FeS [P63mc] | PBEsol (remark: doubtful) | electronic density of states near the Fermi level (within about 0.2 eV) 1.057 states/eV per atom | average Fermi velocity 2.670 10⁵ m/s
A15 V3Si [Pm-3n] | r2SCAN | ν_VRH 0.404 | longitudinal wave velocity of the polycrystalline aggregate 6.691 km/s | polycrystalline shear wave velocity 2.686 km/s | Θ_D (elastic) 387.4 K; vs experimental value: Poisson's ratio = 0.298, longitudinal speed of sound = 7.116 km/s (ultrasonic), transverse speed of sound = 3.82 km/s (by ultrasound), Debye temperature = 530 K
In3SbS2Se4 [Cm] | PET-MAD-S 1.6+D3(BJ) (machine-learned potential) | volume per atom 25.3 Å³/atom
cubic TiC | LDA | electronic density of states near the Fermi level (within about 0.2 eV) 0.150 states/eV per atom
Co3Ni2Si10 [Immm], -2% biaxial strain in the (100) plane | SevenNet-l3i5 (machine-learned potential) | E_strain 6.823 meV atom⁻¹ | average in-plane normal stress (+ tensile, − compressive) -4.423 GPa
2H-SiC, started as wurtzite | SevenNet-0 (machine-learned potential) | volume per atom 10.5 Å³/atom; vs experimental value: volume = 10.34 Å³/atom (diffraction)
Zn3SSe2 [P3m1], +1% uniaxial strain along [1-100] | HSE06@PBE | calculated smallest valence-to-conduction band gap at the same k-point 2.441 eV
magnesium zinc iron fluoride (MgZnFe2F10) [C2] | r2SCAN (remark: not the ground state; doubtful) | harmonic mean of the directional hole effective masses 4.727 m_e
tantalum niobium oxide (TaNbO5) [Cmcm] | PBE (remark: doubtful: it includes the strain energy of another functional's geometry) | ΔH_f -2.67 eV/atom
KMgNiO6I [P312], +3.6% biaxial strain in the (0001) plane | PBEsol (remark: doubtful) | harmonic mean of the directional hole effective masses 8.153 m_e
beta-brass (CuZn) | vdW-DF | electronic density of states near the Fermi level (within about 0.2 eV) 0.253 states/eV per atom | average Fermi velocity 13.07 10⁵ m/s
LuTaO4 [P2/c], +3% biaxial strain in the (001) plane, other dimensions held | PBE | average in-plane normal stress (+ tensile, − compressive) 9.436 GPa